Calculated properties

La2Cu2Ga [Immm]; DFT (r2SCAN); V/N 22 Å3/atom
KLi2FeO3 [Cmcm]; r²SCAN+U; V/N 12 Å3/atom
LaHf$_3$N$_4$ (lanthanum hafnium nitride) [P6$_3$/mmc, #194]; DFT (r2SCAN); V/N 13 Å3/atom
Ti$_3$W$_2$Re$_3$ intermetallic [Immm, #71]; DFT (r2SCAN); V/N 15 Å3/atom
Al$_4$SiC$_4$ [P6$_3$cm, #185]; DFT (r2SCAN); V/N 11 Å3/atom [experiment: Al4SiC4 (P63mc): volume 11.20 Å³/atom (298 K, diffraction)]
Ba$_2$La$_3$Si$_7$ (barium lanthanum silicide) [P$\bar{6}$2m, #189]; DFT (r2SCAN); V/N 26 Å3/atom
Ca$_3$TeO$_6$ [R$\bar{3}$, #148]; r²SCAN+rVV10; V/N 14 Å3/atom
Ca2Pd5Bi3 [Cmc21]; r²SCAN+rVV10; V/N 21 Å3/atom
Pb$_{15}$HgO$_{16}$ (lead mercury oxide) [Cm, #8]; HSE06+D3; V/N 18 Å3/atom
Hg$_8$Zn$_3$RuTe$_{12}$ (mercury zinc ruthenium telluride) [P1, #1], non-spin-polarized; r²SCAN+rVV10; V/N 32 Å3/atom
Ho$_4$Mg$_3$Ni$_2$ intermetallic [P2/m, #10]; DFT (r2SCAN); V/N 23 Å3/atom
HfGe$_2$O$_6$ [Pbcn, #60]; HSEsol; V/N 10 Å3/atom